| Crystal | Symmetry | Case | experiment | Theory | Remark | Result |
|---|---|---|---|---|---|---|
| MnPt5 | Cmmm | - | - | r2SCAN meta-GGA | - | net spin moment 0.87 μ_B/atom |
| tetragonal K2AgSbO4 | I-4 | - | - | AM05 | doubtful | mean high-frequency relative permittivity 3.650; zero-frequency electronic refractive index (directional average) 1.910 |
| orthorhombic BeZn3Se2Te2 | Pmm2 | - | - | r²SCAN-L | - | atomic volume 24.2 Å^3/atom |
| orthorhombic OsCu5 | Cmmm | - | - | r²SCAN+rVV10 | - | electronic density of states near the Fermi level (within about 0.2 eV) 0.648 states/eV per atom |
| Nb7Ge | Pm-3 | - | - | BEEF-vdW | - | atomic volume 17.9 Å^3/atom |
| hexagonal TiWS2Te2 | P-6m2 | uniaxial [11-20] strain of +1% | - | r2SCAN meta-GGA | - | largest on-site spin moment 0.102 μ_B |
| rhombohedral In3GaAlSb5 | R3m | - | - | PET-OMAD-S (machine-learned potential) | - | compression modulus 44 GPa |
| Mg2GeO4 | P-3m1 | - | Mg2GeO4 (spinel, Fd-3m): optical gap = 5.1 eV (film, spectroscopic ellipsometry) | v2-sregTM | - | theoretical E_g 3.82 eV |
| antifluorite Li2O | - | - | band gap = 8.0 eV | DD-RSH-CAM | - | theoretical E_g 8.91 eV |
| Y2Co3RuP4 | C222 | - | - | r2SCAN meta-GGA | - | atomic volume 14.2 Å^3/atom |
| Ba2IrZnO6 | Fm-3m | +2% biaxial strain in the (001) plane | - | DFT (PBEsol) | not the ground state | largest on-site spin moment 1.104 μ_B; total energy per atom referenced to zero strain 5.227 meV per atom; mean biaxial stress (tension positive) 3.151 GPa |
| ilmenite-type CaSnO3 | - | biaxially strained by -2% in the (0001) plane | - | r²SCAN+D3(BJ)-ATM | - | theoretical minimum direct band gap 4.333 eV |
| CsSn4Bi3 | P4/mmm | - | - | HSE06 hybrid DFT | - | theoretical E_g 0.00 eV |
| ThCr2Si2-type SrCo2Si2 | I4/mmm | - | - | PBEsol+DMFT | - | largest lasting magnetic moment of any d shell in the paramagnetic regime 0.105 μ_B; largest unscreened (instantaneous) d-shell local moment 1.353 μ_B; quasiparticle mass enhancement 1.208 |
| tetragonal SnSi5 | I-4m2 | uniaxial [110] strain of +3.6% | - | r2SCAN meta-GGA | - | theoretical E_g 0.26 eV |
| monoclinic InGaS2 | P21/m | biaxially strained by +1.6% in the (010) plane | - | r²SCANh | - | theoretical E_g 1.71 eV |
| Ag2Al2SSe3 | C2 | - | - | SOGGA11 | - | atomic volume 24.4 Å^3/atom |
| hexagonal La2O3 | P-3m1 | - | static permittivity = 30 (hexagonal) | DFT-LDA | - | static ε_r 24.1 |
| orthorhombic InGa2P3 | Imm2 | - | - | DFT (PBEsol) | - | atomic volume 21.7 Å^3/atom |
| AgNiP | P-6m2 | - | - | HSE06 hybrid DFT | - | electronic density of states near the Fermi level (within about 0.2 eV) 0.480 states/eV per atom; mean Fermi speed 5.766 10⁵ m/s |
| orthorhombic WPd2 | Immm | - | - | PET-MAD-S 1.6 (machine-learned potential) | - | lowest zone-centre optic mode frequency (negative when imaginary) 119.4 1/cm |
| MgCuZnCdSe4 | I-4 | at 6 GPa | - | HSE06 hybrid DFT | doubtful: it relaxed to a cell whose proportions differ from the given one's by over 8% | electronic density of states near the Fermi level (within about 0.2 eV) 0.487 states/eV per atom |
| rhombohedral LuGaAl2O6 | R3m | - | - | r2SCAN meta-GGA | - | lowest zone-centre optic mode frequency (negative when imaginary) 90.57 1/cm; mean high-frequency relative permittivity 3.610; zero-frequency electronic refractive index (directional average) 1.900; refractive index difference n_e − n_o -0.049 |
| cubic TiRhCuAl | F-43m | - | - | r2SCAN meta-GGA | without LO-TO splitting | highest-frequency Γ mode without LO–TO splitting 301 1/cm |
| CdSc2Se4 | P-42m | on the lattice of CdGa2Se4 | - | DFT (PBEsol) | - | static ε_r 11.1 |
| MgAu2ZnGa | P3m1 | - | - | PBEsol+D3(BJ) | doubtful: it includes the strain energy of another functional's geometry | formation energy -0.33 eV per atom |
| trigonal CoCuIn3 | P3m1 | +3% (11-20) biaxial strain, out-of-plane dimension fixed | - | SCAN | - | electronic density of states near the Fermi level (within about 0.2 eV) 0.363 states/eV per atom |
| tetragonal LaAg2GaS4 | I-4 | - | - | HSE12s | - | c13 48.62 GPa; c33 71.60 GPa; c44 10.32 GPa; Hill-averaged Poisson ratio 0.410; polycrystalline P-wave velocity 3.798 km s⁻¹; polycrystalline shear wave velocity 1.480 km s⁻¹ |
| tetragonal Li5PSe | P4/mmm | - | - | DD-PBE0 | - | theoretical minimum direct band gap 3.110 eV |
| rhombohedral HfSn2Se6 | R-3 | uniaxial ε_[11-20] = +3.6%, ε_⊥ = 0 | - | rVV10 | without LO-TO splitting | highest-frequency Γ mode without LO–TO splitting 200 1/cm |
| monoclinic Ba2Mn2Ni2SbAs3 | C2 | - | - | DFT (PBEsol) | - | average distance between As and its 4 nearest neighbours 2.381 Å; average distance between Sb and its 4 nearest neighbours 2.544 Å |
| rhombohedral BeHg4SSe4 | R3m | - | - | MACE-MPA-0 (machine-learned potential) | - | atomic volume 27.2 Å^3/atom |